DFT results

According to r2SCAN+rVV10, Ba2PtH4 (I4/mmm, No. 139) has an atomic volume of 17.0 Å³/atom.
At the r2SCAN+rVV10 level, Cu2BeSiO4 (I-42m, No. 121) shows an atomic volume of 9.5 Å³/atom.
At the r2SCAN+rVV10 level, Cd7Sb2Te4 (P4_2/nmc, No. 137) shows an atomic volume of 32.9 Å³/atom.
According to r2SCAN+rVV10, Li2GdSiN3 (C2/m, No. 12) has an atomic volume of 12.4 Å³/atom.
At the r²SCAN level, CsPaAsP (R-3m) shows an atomic volume of 32.2 Å³/atom.
According to r²SCAN, K8Tl3Zn2F15 (I4mm, No. 107) has an atomic volume of 17.9 Å³/atom.
At the r²SCAN level, RbHf3N4 (P6_3mc, No. 186) shows an atomic volume of 13.8 Å³/atom.
According to HSE, β-cristobalite-type germanium dioxide (I-42d, No. 122) has an atomic volume of 16.5 Å³/atom. As measured, GeO2 (P42/mnm) has a volume of 9.26 Å³/atom (diffraction).
At the r2SCAN+rVV10 level, BeSO4 (R-3) shows an atomic volume of 11.6 Å³/atom. In experiments on BeSO4 (I-4), the volume is 11.59 Å³/atom (diffraction).
According to r2SCAN+rVV10, KBa5Sc4Sn4 (P4/mmm) has an atomic volume of 38.5 Å³/atom.
At the r²SCAN level, ScZr2Au2 (I4/mmm) shows an atomic volume of 20.4 Å³/atom.
According to r²SCAN, BaSrPt2O6 (Pmmn) has an atomic volume of 13.1 Å³/atom.
At the r²SCAN level, La9C48O8 (P-3m1, No. 164) shows an atomic volume of 12.3 Å³/atom.
According to r²SCAN, MnNi3 (I4/mmm, No. 139) has an atomic volume of 11.2 Å³/atom. Experimentally, MnNi3 (Pm-3m) has a volume of 11.60 Å³/atom (diffraction).
At the r2SCAN+rVV10 level, alpha-Bi5O7I shows an atomic volume of 19.1 Å³/atom. In experiments on it, the volume is 19.24 Å³/atom (diffraction).
According to r2SCANh, Tl4Sr8PdNb10WO40 (P4/m) has an atomic volume of 14.4 Å³/atom.
At the r²SCAN level, LaSc(BO3)2 (P21/m) shows an atomic volume of 10.9 Å³/atom.
At the r²SCAN level, LiB4 (I4_1/amd, No. 141) shows an atomic volume of 8.4 Å³/atom.
According to r²SCAN, Sm18Si4As17 (R-3m, No. 166) has an atomic volume of 25.4 Å³/atom.
At the r²SCAN level, DyPaO4 (I4_1/a, No. 88) shows an atomic volume of 12.9 Å³/atom.
At the r2SCAN+rVV10 level, indium (Pm-3n, No. 223) shows an atomic volume of 26.4 Å³/atom. Experiment gives In (I4/mmm) a volume of 26.14 Å³/atom (diffraction).
At the r²SCAN level, BaSrScGaSnO3 (P4/nmm, No. 129) shows an atomic volume of 19.2 Å³/atom.
According to r²SCAN, LiTb4Ni (Cmc21) has an atomic volume of 26.2 Å³/atom.
At the r2SCAN+rVV10 level, columbite-type zinc metavanadate shows an atomic volume of 9.9 Å³/atom. Experiment gives ZnV2O6 (C2) a volume of 11.07 Å³/atom (diffraction).
At the r²SCAN level, Zr7Co4ZnAs8 (P3m1, No. 156) shows an atomic volume of 18.5 Å³/atom.
At the r2SCAN+rVV10 level, CaMgCdTe3 (Cc, No. 9) shows an atomic volume of 36.9 Å³/atom.
According to r2SCAN+U, Li2FeAlO4 (I-4, No. 82) has an atomic volume of 10.6 Å³/atom.
At the r²SCAN level, Ta3C (R-3m, No. 166) shows an atomic volume of 15.1 Å³/atom.
According to r²SCAN, Fe3Pd (P4/nmm, No. 129) has an atomic volume of 12.7 Å³/atom. In the lab, Fe3Pd (Pm-3m) shows a volume of 13.91 Å³/atom (diffraction).
According to r2SCAN+rVV10, Rb4CdW2O6F6 (R-3m) has an atomic volume of 16.9 Å³/atom.
At the r2SCAN+rVV10 level, RbKNa2Bi2Si2O7(CO3)2 (P2) shows an atomic volume of 13.8 Å³/atom.
At the r²SCAN level, SrGe6N8 (Imm2, No. 44) shows an atomic volume of 13.6 Å³/atom.